Simulation summary

| Crystal | Symmetry | Case | expt. | Functional | Remark | Result |
|---|---|---|---|---|---|---|
| Co<sub>5</sub>NiGe<sub>3</sub> | P6<sub>3</sub>/mcm | at 4 GPa | - | DFT-PBEsol | - | a-axis length 6.839 Å; unit-cell parameter c 4.908 Å; crystallographic density D<sub>x</sub> 9.543 g/cm³; average nearest-neighbor distance 2.335 Å; shortest Ge–neighbor distance in the first coordination shell 2.276 Å; longest Ge–neighbour distance in the first coordination sphere 2.665 Å |
| Ni<sub>2</sub>PbBr<sub>6</sub> | P-31m | - | - | evGW@r²SCAN | - | theoretical band gap E<sub>g</sub> 4.65 eV |
| FeZrScGe<sub>2</sub> | C2/m | - | - | TM | - | theoretical band gap E<sub>g</sub> 0.00 eV |
| C<sub>3</sub>H<sub>3</sub>FN<sub>2</sub>O<sub>3</sub> | P2<sub>1</sub>/m | - | - | HSE06+D3(BJ) | - | theoretical minimum direct energy gap 4.717 eV |
| Ba3CoNb2O9 | P-3m1 | +4.5% shear strain between [0001] and [11-20] | - | PBEsol+DMFT | - | largest lasting magnetic moment of any d shell in the paramagnetic regime 2.836 Bohr magnetons; highest instantaneous on-site magnetic moment of the d electrons 2.873 Bohr magnetons |
| Pt<sub>2</sub>Fe<sub>2</sub>V | C2/m | +1% strain applied along the [010] axis | - | DFT-PBEsol | doubtful | longest Fe–neighbour distance in the first coordination sphere 2.703 Å; mean lateral strain ε<sub>lat</sub> -0.400 % |
| rock-salt niobium carbide | Fm-3m | - | volume = 11.16 Å³/atom (diffraction) | WC | - | average volume per atom 11.0 Å³/atom |
| SnSi<sub>7</sub>C<sub>3</sub>Ge<sub>5</sub> | R3m | - | - | DFT (LDA) | - | electronic DOS in a window of about ±0.4 eV centered on the Fermi energy 0.107 states/eV per atom |
| Sn<sub>4</sub>RhIr | P4/mmm | - | - | rMGGAC | - | electronic DOS in a window of about ±0.2 eV centered on the Fermi energy 0.351 states/eV per atom |
| Ba2PtF6 | I4/mmm | - | - | DFT-r2SCAN | - | average volume per atom 16.0 Å³/atom |
| Cu<sub>3</sub>TlSe<sub>2</sub> | C2/m | +3% (001) biaxial strain | - | DFT-PBEsol | - | theoretical minimum direct energy gap 0.296 eV |
| AuGeSb | F-43m | +3% [110] uniaxial strain, lateral dimensions fixed | - | DFT-r2SCAN | - | reflectivity at 589 nm 66.73 %; refractive index n (λ = 589 nm) 2.860; extinction coefficient at 589 nm 4.414; refractive index n (λ = 193 nm) 0.890; extinction coefficient at 193 nm 2.213 |
| B<sub>4</sub>As<sub>3</sub>N | P-43m | - | - | DFT-r2SCAN | - | crystallographic density D<sub>x</sub> 5.073 g/cm³; average nearest-neighbor distance 1.849 Å; a-axis length 4.519 Å; ⟨d<sub>NN</sub>⟩ (N site, 4-fold coordination) 1.734 Å |
| Al<sub>4</sub>Te<sub>3</sub>S<sub>3</sub> | Cm | - | - | DFT-r2SCAN | - | formation energy -0.91 eV/atom |
| Au<sub>2</sub>Ca<sub>2</sub>AsSb | P3m1 | - | - | MACE-MPA-0 (machine-learned potential) | without LO-TO splitting | ω<sub>max</sub>(Γ) 179 cm⁻¹ |
| scheelite-type calcium molybdate | - | - | - | DFT-PBEsol | - | electron band mass 2.67 m0 |
| Si<sub>8</sub>C<sub>2</sub>SnGe<sub>5</sub> | Fmm2 | +0.75% shear, axes [100] and [010] | - | DFT-PBEsol | - | electronic DOS in a window of about ±0.4 eV centered on the Fermi energy 0.168 states/eV per atom; strain energy 0.128 meV per atom; shearing stress (τ) 0.291 GPa |
| Ga<sub>7</sub>InSe<sub>7</sub>S | P3m1 | at 1.5 GPa | - | r²SCAN+D3(BJ) | - | average volume per atom 23.6 Å³/atom |
| PdCs<sub>2</sub>S<sub>2</sub> | Cmc2<sub>1</sub> | -2.4% (100) biaxial strain | - | DFT-HSE06 | - | theoretical band gap E<sub>g</sub> 2.22 eV |
| BiAsOS<sub>2</sub> | P4/nmm | - | - | r²SCAN+D3(BJ) | - | crystallographic density D<sub>x</sub> 6.410 g/cm³; average nearest-neighbor distance 2.339 Å; a-axis length 3.779 Å; unit-cell parameter c 13.21 Å; mean distance between the As site and its first-shell neighbors 2.204 Å |
| C<sub>5</sub>H<sub>9</sub>NO<sub>3</sub>S | P1 | - | volume = 9.70 Å³/atom (298 K, diffraction) | HSE06+D3(BJ) | - | average volume per atom 9.3 Å³/atom |
| Cu<sub>8</sub>SiGe<sub>3</sub>S<sub>12</sub> | P1 | - | - | SevenNet-l3i5+D3(BJ) (machine-learned potential) | - | average volume per atom 18.0 Å³/atom |
| CrGeAl2 | I4/mmm | - | - | PET-OMat-S (machine-learned potential) | - | average volume per atom 14.7 Å³/atom |
| neptunium triiodide | P6<sub>3</sub>/m | - | - | SevenNet-0+D3(BJ) (machine-learned potential) | - | average volume per atom 35.7 Å³/atom |
| C<sub>4</sub>H<sub>4</sub>N<sub>8</sub>O<sub>2</sub> | P2<sub>1</sub>/c | - | volume = 10.03 Å³/atom (153 K, diffraction) | rVV10 | - | average volume per atom 9.9 Å³/atom |
| CoFe<sub>2</sub>YC | P4/mmm | - | - | SevenNet-l3i5 (machine-learned potential) | - | formation energy -0.19 eV/atom |
| AuPdV<sub>2</sub>S<sub>4</sub> | P312 | - | - | DFT-PBEsol | - | average volume per atom 15.8 Å³/atom |
| LiS<sub>2</sub> | Pa-3 | - | - | DFT-r2SCAN | - | electronic DOS in a window of about ±0.4 eV centered on the Fermi energy 0.903 states/eV per atom |
| hafnium carbide | Fm-3m | in the unit cell of TiC | - | DFT-PBEsol | without LO-TO splitting | ω<sub>max</sub>(Γ) 650 cm⁻¹ |
| PdNiHf<sub>8</sub> | P4/mmm | -2% strain applied along the [110] axis | - | DFT-PBEsol | - | theoretical band gap E<sub>g</sub> 0.00 eV |
| La4Au3Li | Pmm2 | - | - | DFT-r2SCAN | - | formation energy -0.64 eV/atom |
| CuRh<sub>8</sub> | I4/mmm | at 8 GPa | - | DFT-r2SCAN | - | electronic DOS in a window of about ±0.2 eV centered on the Fermi energy 1.574 states/eV per atom |